DFT results

CuTaS3 (space group Pnma, #62) (-2.25% [001] uniaxial strain) was studied in GLLB-SC, where its electron band mass equals 0.95 m_0. Within PBE+D3, indium antimonide-I (+1% [111] uniaxial strain) is found to have a mean atomic volume of 36 Å3/atom. As measured, unstrained InSb (F-43m) has a volume of 33.98 Å³/atom (diffraction). Within DFT-PBEsol, ordered CuIn0.75Al0.25O2 (space group C2/m, #12) is found to have a length of lattice vector a of 11.61 angstrom, a b lattice parameter of 3.181 angstrom, a c of 11.18 angstrom, a ρ of 6.135 g/cm³, a mean nearest-neighbour distance of 1.898 angstrom and a conventional unit cell angle β of 98.62 degrees. Within HSEsol, KBiGe2O6 (space group I-42m, #121) (in the unit cell of KBiHf2O6) is found to have a computed bandgap energy of 1.1 eV. Within DFT (LDA), Co2RuSi (space group Fm-3m, #225) (in the unit cell of Co2FeSi) is found to have a density of states within about 0.2 eV of the Fermi energy of 1.596 states/eV per atom, an average band velocity magnitude at EF of 1.669 10⁵ m/s, a spin polarisation in the vicinity of the Fermi level of -57.64 % and a highest spin magnetic moment among all atomic sites of 1.024 Bohr magnetons. Al2GaAs3 (space group I-4m2, #119) (+1% equibiaxial strain in (110)) was studied in SevenNet-l3i5 (machine-learned potential), where its mean atomic volume equals 24 Å3/atom. Within DFT (r2SCAN), ordered Cd0.2Hg0.2Zn0.6S (space group R3m, #160) (-0.8% equibiaxial strain in (0001)) is found to have a perpendicular strain ε⊥ along the (0001) normal of 0.554 %. Within DFT (LDA), a sheet of vanadium disulfide (VS2) (in the unit cell of TaS2) is found to have an electron work function of 5.9 eV. Within hybrid DFT (HSE06), ordered SrZr0.5Ti0.5O3 (space group I4/m, #87) is found to have a computed bandgap energy of 4.1 eV. gamma-germanium nitride was studied in HSE06@PBE, where its computed bandgap energy equals 3.1 eV. anti-La2O3-type Mg3Sb2 (+0.5% equibiaxial strain in (11-20)) was studied in MS2, where its computed min. direct gap equals 1.430 eV. Li2AgF3 (space group P6_3/mcm, #193) was studied in DFT-PBE, where its lowest zone-center optical phonon frequency (negative if imaginary) equals 16.11 1/cm, its direction-averaged optical dielectric constant equals 2.944 and its zero-frequency electronic refractive index (directional average) equals 1.716.